Computed values

rutile-type nickelous fluoride by r2SCAN+D3 → bulk modulus 129 GPa; vs observed: bulk modulus = 119 GPa
211 MAX phase vanadium aluminium carbide by SCAN → bulk modulus 189 GPa; vs observed: bulk modulus = 152 GPa (polycrystal, ultrasonic speeds of sound)
NaCl-type stannous telluride by RPBE → bulk modulus 36 GPa; vs observed: bulk modulus = 45.7 GPa (cubic, single crystal, 80 K, from single-crystal elastic constants)
chalcopyrite CuGaTe2 [I-42d] by rVV10 → bulk modulus 47 GPa; vs observed: bulk modulus = 44 GPa (chalcopyrite)